Simulation summary

r2SCAN+D3(BJ) run on rhombohedral As4Se3 in R-3m, rhombohedral, 6 GPa finished: ΔV/V = -11.05 %
rVV10 run on SnTiO3 in P21/m, -2.4% biaxial strain in the (010) plane finished: strain energy Es = 4.748 meV atom⁻¹, direction-averaged in-plane stress σip (positive for tension) = -2.240 GPa
PET-MAD-S 1.6+D3(BJ) (machine-learned potential) run on tetragonal BeZnSnSiAs4 in I-4, tetragonal finished: elastic-constant Debye temperature TD = 350.6 K
rVV10 run on 1T-SnSe2, uniaxial strain ε = +0.75% along [1-100] (remark: without LO-TO splitting) finished: highest optical phonon frequency at Γ = 220 cm^-1
DFT-r2SCAN run on BaNiF6 in R-3 (remark: doubtful) finished: directional harmonic mean hole mass ⟨1/mh*⟩⁻¹ = 5.605 m₀
DFT-HSE06 run on tetragonal TiGeO4 in I-4m2, tetragonal, (001) in-plane biaxial strain of +1% finished: calculated direct gap Eg,dir = 4.243 eV
TASK run on cubic K2YO6I in Fm-3m, cubic, (001) in-plane biaxial strain of +3% finished: calculated direct gap Eg,dir = 3.273 eV
DFT-r2SCAN run on YCuIn5 in P4/mmm finished: formation energy from the elements = -0.3 eV/atom
MVS run on orthorhombic BaCdMgTe3 in Cmcm, orthorhombic finished: calculated Eg = 2.0 eV
DFT-HSE06 run on hexagonal MgNb2B6 in P6/mmm, hexagonal finished: mean density of states in a window of roughly ±0.2 eV centred on EF = 0.126 states/eV per atom
SOGGA run on Hf2ZrVZn2Ga2 in C222 finished: V/N = 16 Å3/atom
DFT (LDA) run on rhombohedral GaS in R-3m, rhombohedral, applied [11-20]–[0001] shear of +1.5% (remark: without LO-TO splitting) finished: highest optical phonon frequency at Γ = 368 cm^-1 [experimental value: GaS (3R rhombohedral R-3m): highest zone-centre phonon = 362 cm⁻¹ (film, Raman)]